Task: estimate the DFT-PBE result for YAu2Si2 (I4/mmm, no. 139).
Answer: calculated bandgap 0.00 eV

Q: What does GW (G0W0@PBEsol) give for rubidium hexafluoroantimonate (RbSbF6) (R-3, no. 148) (under biaxial strain of -2.4% in the (10-10) plane)?
A: The calculated bandgap is 9.48 eV.

Task: estimate the optB88-vdW result for SrCaCd4As4 (C2/m, no. 12).
Answer: calculated bandgap 0.15 eV

Q: What does DFT (LDA) give for ordered Ta0.5Nb0.5P2 (Cm, no. 8) (ε_[100] = +3.6%, uniaxial)?
A: The calculated bandgap is 0.00 eV.

Q: What does DFT-PBEsol give for In3Al3N2As4 (P3m1, no. 156) (at the lattice parameters of In3Al3N2P4)?
A: The calculated bandgap is 0.00 eV.

In the lab, Cd0.6Zn0.4O (alloy, Fm-3m) shows an optical gap of 3.0 eV (film, Transmission and reflection).
Q: What does PW91 give for ordered Cd0.6Zn0.4O (R-3m, no. 166) (ε_[0001] = +1%, uniaxial)?
A: The calculated bandgap is 0.00 eV.

When unstrained SrSnO3 (orthorhombic, Pnma) is measured, the optical gap is 3.88 eV (powder, UV-Vis reflectance).
Q: What does DFT-PBEsol give for strontium stannate (SrSnO3) (R-3m, no. 166) (at the lattice parameters of SrTiO3)?
A: The calculated bandgap is 3.07 eV.

Task: estimate the DFT-PBE result for a 2D sheet of LiVI4 (remark: not the ground state).
Answer: calculated bandgap 0.00 eV